Compound & Space group & Case & expt. & Theory & Remark & top zone-centre optical mode [cm^-1] \\
\hline
GaAlN$_2$ & P3m1 & +2% biaxial strain parallel to (0001), zero out-of-plane strain & - & DFT (PBEsol) & without LO-TO splitting & 673 \\
Pb$_2$Ti$_2$P$_3$F$_3$ & Pmmm & - & - & SevenNet-0 (machine-learned potential) & without LO-TO splitting & 394 \\
Cs$_2$PdF$_6$ & Fm$\bar{3}$m & - & - & PET-OMAD-S (machine-learned potential) & without LO-TO splitting & 578 \\
Sn$_2$SSe & R$\bar{3}$m & -1% (11$\bar{2}$0) biaxial strain & - & DFT (PBEsol) & without LO-TO splitting & 186 \\
gallium(III) phosphide (GaP) & - & nanosheet & - & DFT-LDA & without LO-TO splitting & 455 \\
GaAl$_2$As$_3$ & P3m1 & - & - & PET-MAD-S 1.6 (machine-learned potential) & without LO-TO splitting & 378 \\
Cu$_3$TeS$_3$Cl & R3m & +1% (0001) biaxial strain & unstrained Cu3TeS3Cl (R3m): highest zone-centre phonon 359 cm⁻¹ (powder, Raman) & DFT (PBEsol) & without LO-TO splitting & 343 \\
wurtzite indium(III) antimonide & - & +1% (0001) biaxial strain & unstrained InSb (F-43m): highest zone-centre phonon 179.5 cm⁻¹ (300 K, THz-TDS and far-FTIR reflectivity) & r2SCAN meta-GGA & without LO-TO splitting & 171 \\
rock-salt calcium selenide & - & - & highest zone-centre phonon 168 cm⁻¹ (single crystal, infrared reflection) & DFT (PBE) & without LO-TO splitting & 169 \\
rutile iridium dioxide & - & +1.5% biaxial strain parallel to (001), zero out-of-plane strain & unstrained IrO2 (rutile, P42/mnm): highest zone-centre phonon 752 cm⁻¹ (Raman scattering) & MACE-MPA-0 (machine-learned potential) & without LO-TO splitting & 614 \\
In6P3As2Sb & P-4m2 & - & - & PET-OMAD-S (machine-learned potential) & without LO-TO splitting & 309 \\
SnC$_2$O$_6$ & C222 & - & - & RPBE & without LO-TO splitting & 1102 \\
CdCl2 & R-3m & -1% biaxial strain in the (0001) plane & - & PBE+D3(BJ) & without LO-TO splitting & 225 \\
Ge3Si & P-4m2 & - & - & Tersoff (force field) & without LO-TO splitting & 434 \\
FeCo3Pt2 & P3m1 & - & - & PET-OMat-S (machine-learned potential) & without LO-TO splitting & 277 \\
cadmium titanium oxide (CdTiO$_3$) & R$\bar{3}$ & lattice fixed to that of MgTiO$_3$ & unstrained CdTiO3 (R-3): highest zone-centre phonon 694 cm⁻¹ (powder, Raman spectroscopy) & DFT (PBE) & without LO-TO splitting & 769 \\